DFT results

According to isotropic Eliashberg theory in r2SCAN, the hafnium niobium telluride Hf2NbTe2 (I4/mmm, No. 139) has a r2SCAN superconducting transition temperature from isotropic Eliashberg theory of 0.2 K. At the r2SCAN level, CsLaCdTe3 (Cmcm) shows a B0 of 17 GPa. According to r2SCAN, the bismuth magnesium titanium oxide Bi2MgTiO6 (R3, No. 146) has a volume of 13 Å³ per atom. At the HSE06 level, HP-Bi2O3 (P31c, No. 159) shows a volume of 16 Å³ per atom. Experiment gives Bi2O3 (P-421c) a volume of 16.88 Å³/atom (diffraction). At the r2SCAN0 level, LiBaP3O9·3H2O (P-1, No. 2) shows a computed bandgap energy of 8.5 eV. According to r2SCAN, the (1 1 0) face of lithium silver oxide LiAgO (I4/mmm, No. 139) has a γ_surf of 0.4 J/m^2. At the ab initio molecular dynamics (r2SCAN, at a learned potential's melting point) level, the niobium boride Nb2B3 (Cmcm, No. 63) (remark: with its light atoms made heavier) shows a mean atomic D_liq at the calculated Tm (ab initio MD) of 7.8 10⁻⁵ cm²/s. At the r2SCAN+rVV10 level, SbS2 (P21, No. 4) shows a ρ_calc of 4.28 g/cc, a formation energy ΔEcp relative to the most competing phases of 21 meV/atom and a cohesive energy of the solid of 3.23 eV atom⁻¹.